YGa2AlN4 [Pm], -2.4% biaxial strain in the (001) plane
functional: HSE06@PBE
calculated lowest direct bandgap: 3.428 eV

Pb2SSe [R-3m], started as Cm
functional: BLYP
energy relative to the R-3m phase: 0.00 meV atom⁻¹

gamma-In2Se3
functional: HSE06@PBE
calculated lowest direct bandgap: 1.819 eV
experiment: band gap 1.81 eV (γ)

WReSe4 [P-6m2], on the lattice of WReS4
functional: rev-vdW-DF2
DOS within ~0.2 eV of EF: 0.462 states/eV per atom

TaSiC2 [P3m1], +2.25% biaxial strain in the (0001) plane
functional: DFT (PBE)
strain perpendicular to the (0001) plane: -1.332 %

Cd2HgZnS4 [P3m1], -3% uniaxial strain along [11-20]
functional: HSE06@PBE
calculated lowest direct bandgap: 1.531 eV

IrCo2Al [P4/mmm]
functional: r2SCAN meta-GGA
net magnetization: 0.9 μ_B/atom

Pd3P2S8 [P-3m1], -1% biaxial strain in the (0001) plane
functional: PET-OMat-S+D3(BJ) (machine-learned potential)
atomic volume: 21 A^3/atom
experiment: unstrained Pd3P2S8 (P-3m1): volume 22.54 Å³/atom (diffraction)

BN [P6_3/mmc]
functional: GW (G₀W₀@PBE)
calculated lowest direct bandgap: 5.296 eV
experiment: BN (hexagonal (layered), P63/mmc): smallest direct gap 6.42 eV (film, 300 K, photocurrent excitation spectroscopy)

MgZnSn4O10 [Amm2], -2% biaxial strain in the (001) plane
functional: PET-OMat-S (machine-learned potential)
atomic volume: 13 A^3/atom

Pd [Fm-3m]
functional: EAM (force field)
atomic volume: 15 A^3/atom
experiment: volume 14.75 Å³/atom (diffraction)

HfWSi4 [Amm2]
functional: DFT (PBE)
E_form: -0.2 eV per atom